Compound	Symmetry	System	Theory	Remark	Result	measured
SrAg<sub>2</sub>GeSi	I4mm	-	PET-OMat-S (machine-learned potential)	-	elastic stiffness coefficient c<sub>44</sub> 41.69 GPa; Voigt-Reuss-Hill Poisson ratio ν<sub>VRH</sub> 0.264; longitudinal wave speed c<sub>L</sub> in a polycrystal 4.172 km s⁻¹; aggregate shear-wave velocity V<sub>S</sub> 2.363 km s⁻¹; Debye temperature (elastic) 282.3 K	-
MgSc<sub>2</sub>GeO<sub>6</sub>	R-3	-	DFT (r2SCAN)	doubtful	hole effective mass (harmonic mean over directions) 5.415 m_0	-
Ge4S2SeTe	R3m	-	hybrid DFT (HSE06)	doubtful: the cell's symmetry or starting geometry may have kept it from a lower structure	theoretical minimum direct band gap 0.236 eV	-
rutile WO2	P42/mnm	+0.5% biaxial strain in the (100) plane	DFT (r2SCAN)	-	length of lattice vector c 2.686 Å; theoretical density 10.83 g/cm3; mean distance to the closest neighbouring atom 1.967 Å; shortest center-to-vertex distance in the W coordination polyhedron 1.967 Å; distance from W to its farthest first-shell neighbor 2.047 Å; out-of-plane strain normal to (100) -0.560 %	unstrained WO2 (monoclinic, P21/c): density = 10.8 g/cm³ (298 K)
BaSrY<sub>4</sub>O<sub>8</sub>	F-43m	-	GAM	-	longitudinal wave speed c<sub>L</sub> in a polycrystal 5.626 km s⁻¹; aggregate shear-wave velocity V<sub>S</sub> 2.791 km s⁻¹; Debye temperature (elastic) 358.2 K	-
MgTi<sub>3</sub>N	Pm-3m	-	hybrid DFT (HSE06)	-	theoretical energy gap 0.00 eV	-
Rb2RuO2Cl4	I4/mmm	-	DFT-LDA	-	volume per atom 22.8 Å3/atom	-
P8Se3S	P1	-	r2SCAN+D3(BJ)	-	formation energy per atom 0.00 eV atom⁻¹	-
Al<sub>4</sub>CSO<sub>3</sub>	Cmc2<sub>1</sub>	-	DFT (r2SCAN)	-	formation energy per atom -2.16 eV atom⁻¹	-
gamma-TiCu	P4/nmm	-1.2% biaxial strain in the (100) plane	DFT (r2SCAN)	-	volume per atom 14.0 Å3/atom	unstrained TiCu (P4/nmm): volume = 14.22 Å³/atom (diffraction)
Ba<sub>2</sub>MnZn<sub>2</sub>As<sub>2</sub>O<sub>2</sub>	I4/mmm	+0.5% biaxial strain in the (001) plane	DFT (r2SCAN)	-	volume per atom 19.4 Å3/atom	-
Li<sub>2</sub>ScYSe<sub>4</sub>	P2/m	-	DFT (PBEsol)	doubtful	electron effective mass m* 0.48 m_0	-
Be<sub>2</sub>Zn<sub>3</sub>CdSe<sub>2</sub>Te<sub>4</sub>	C2	+2% uniaxial strain along [100], other dimensions held	PET-OMat-S (machine-learned potential)	-	wavenumber of the lowest-lying optical phonon at the Brillouin zone centre (negative if imaginary) 40.14 cm-1	-
V3Mo3Ge2Si	P-62m	on the lattice of Ti3Mo3Ge2Si	HSE12s	-	theoretical energy gap 0.00 eV	-
Mg<sub>2</sub>Cd<sub>2</sub>SeTe<sub>3</sub>	Amm2	-	N12-SX	-	theoretical minimum direct band gap 2.117 eV	-
MgCd<sub>4</sub>ZnTe<sub>6</sub>	P3m1	-	DFT (PBEsol)	-	electron effective mass m* 0.08 m_0	-
Au<sub>3</sub>Hg<sub>2</sub>In<sub>3</sub>Te<sub>8</sub>	P-4	-	SevenNet-l3i5 (machine-learned potential)	without LO-TO splitting	highest Γ-point phonon frequency 153 cm-1	-
Zn<sub>2</sub>HfO<sub>4</sub>	C2/m	+0.5% biaxial strain in the (010) plane	DFT-LDA	-	theoretical minimum direct band gap 2.719 eV	-
Ta3In	P4/mmm	-	DFT (PBEsol)	without LO-TO splitting	highest Γ-point phonon frequency 184 cm-1	-
CaB<sub>2</sub>HfO<sub>6</sub>	R-3c	-	r2SCAN+rVV10	-	formation energy per atom -3.23 eV atom⁻¹	-
ScTiNO<sub>2</sub>	I2<sub>1</sub>2<sub>1</sub>2<sub>1</sub>	on the lattice of YTiNO2	hybrid DFT (HSE06)	-	theoretical minimum direct band gap 2.962 eV	-
NaVOBr<sub>3</sub>Cl	P1	-	rVV10	-	bulk modulus K 16 GPa	-
zinc-blende ZnSe	F-43m	+1.5% uniaxial strain along [111]	PBEsol+U	-	volume per atom 22.7 Å3/atom	unstrained ZnSe (F-43m): volume = 22.76 Å³/atom (diffraction)
Sn<sub>3</sub>SiGe<sub>4</sub>	Amm2	+0.5% biaxial strain in the (100) plane	DFT (PBEsol)	without LO-TO splitting	highest Γ-point phonon frequency 330 cm-1	-
AuAg	Pmma	-	HSE12	-	theoretical energy gap 0.00 eV	-
Cu<sub>2</sub>AgVTe<sub>4</sub>	P-42m	-	DFT (r2SCAN)	doubtful	electron effective mass m* 2.52 m_0	-
MgGa<sub>2</sub>Te<sub>4</sub>	P-42m	-	DFT (PBEsol)	-	wavenumber of the lowest-lying optical phonon at the Brillouin zone centre (negative if imaginary) 49.90 cm-1	-
Sr<sub>3</sub>CaAu<sub>2</sub>Sb<sub>2</sub>	P-4m2	-	SOGGA	-	theoretical energy gap 0.36 eV	-
Ag<sub>2</sub>CdPbTe<sub>4</sub>	I-42m	-	DFT (PBEsol)	-	theoretical energy gap 0.00 eV	-
BTe	R3m	-	GW (G₀W₀@r2SCAN)	-	theoretical minimum direct band gap 3.406 eV	-
HfZrPt2Ga4	Amm2	at 16 GPa	MACE-MPA-0 (machine-learned potential)	without LO-TO splitting	highest Γ-point phonon frequency 277 cm-1	-
Cd<sub>4</sub>STe<sub>3</sub>	Amm2	-	DFT (r2SCAN)	-	theoretical energy gap 0.68 eV	-